Simulation summary

RbScS2 (space group R3m) was studied in r²SCAN+rVV10, where its mean atomic volume equals 24.1 Å3/atom. In experiments on RbScS2 (R-3m), the volume is 23.98 Å³/atom (293 K, diffraction).
CaCu2SiSe4 (space group I222, No. 23) was studied in SOGGA, where its mean atomic volume equals 20.7 Å3/atom.
Within DFT-PBEsol, Co2NiCu (space group I-4m2) is found to have a mean atomic volume of 10.6 Å3/atom.
RbCl2 (space group I4/mmm, No. 139) was studied in MACE-MPA-0 (machine-learned potential), where its mean atomic volume equals 38.3 Å3/atom.
Within DFT-PBEsol, Al4C3 (space group C2/m, No. 12) (remark: doubtful: it relaxed to a cell whose proportions differ from the given one's by over 8%) is found to have a mean atomic volume of 11.5 Å3/atom. As measured, Al4C3 (R3m) has a volume of 11.39 Å³/atom (diffraction).
CuAl2-type In2Cu was studied in DFT-PBEsol, where its mean atomic volume equals 19.2 Å3/atom.
Pb2Si5Ge3O18 (space group Pm, No. 6) was studied in DFT (r2SCAN), where its mean atomic volume equals 12.6 Å3/atom.
Within TM, CdHg3S4 (space group Amm2) is found to have a mean atomic volume of 27.0 Å3/atom.
KRbZrCl4Br2 (space group I-4, No. 82) was studied in MACE-MPA-0 (machine-learned potential), where its mean atomic volume equals 34.0 Å3/atom.
Within DFT (r2SCAN), In3GaTe4 (space group R-3m, No. 166) is found to have a mean atomic volume of 29.1 Å3/atom.
CrFeCo2 (space group I-4m2, No. 119) was studied in MEAM (force field), where its mean atomic volume equals 11.4 Å3/atom.
Within PET-OMat-S (machine-learned potential), FePd3Cu (space group Cmcm, No. 63) is found to have a mean atomic volume of 14.1 Å3/atom.